Simulation summary

Experiment gives Tl6SI4 (P4/mnc) a formation enthalpy of -595 kJ/mol (at 298 K, by electromotive force measurements). r²SCAN+D3 predicts that Tl₆SI₄ (P4/mnc) has a formation energy from the elements of -0.67 eV per atom.

Experimentally, CeO2 (Fm-3m) has a formation enthalpy of -3.762 eV/atom (fluorite, 298 K). vdW-DF3-opt2 predicts that ceria (CeO2) (Fm-3m) has a formation energy from the elements of -3.64 eV per atom.

As measured, Zr2Ag (I4/mmm) has a volume of 21.08 Å³/atom (diffraction). DFT-HSE06 gives Zr₂Ag (I4/mmm) a cell volume per atom of 21.4 Å³/atom.

When Ti5Si3 (P63/mcm) is measured, the formation enthalpy is -579 kJ/mol, or -0.75 eV/atom (hexagonal). RPBE predicts that D88 Ti₅Si₃ has a formation energy from the elements of -0.75 eV per atom.

In the lab, RbCoF3 (Pm-3m) shows an electronic permittivity of 2.18 (infrared reflectivity fit). r²SCAN+U with independent particles and r²SCAN+U's gap gives RbCoF₃ (Pm3̄m) (lattice parameters and atomic positions from r2SCAN+U) an ε_inf of 2.48.

In the lab, Sc5Ge3 (P63/mcm) shows a = 7.94, c = 5.88 Å (hexagonal). r²SCAN+rVV10 predicts that Sc₅Ge₃ (P6₃/mcm) has a length of lattice vector a of 7.918 Å and a c-axis length of 5.877 Å.

DFT-r2SCAN predicts that L12 LuPt₃ (Pm3̄m) has a formation energy from the elements of -1.08 eV per atom.

Experiment gives CdGeAs2 (I-42d) a bulk modulus of 69.9 GPa (from the measured elastic constants of Hailing et al. 1982). B3LYP predicts that chalcopyrite CdGeAs₂ (I4̄2d) has a K0 of 52 GPa.